C8H9BO5 (P-1): calculated and measured properties

Volume. Calculations give 8.92 Å³/atom with r²SCAN+rVV10. In the lab it is 9.34 Å³/atom (100 K, diffraction).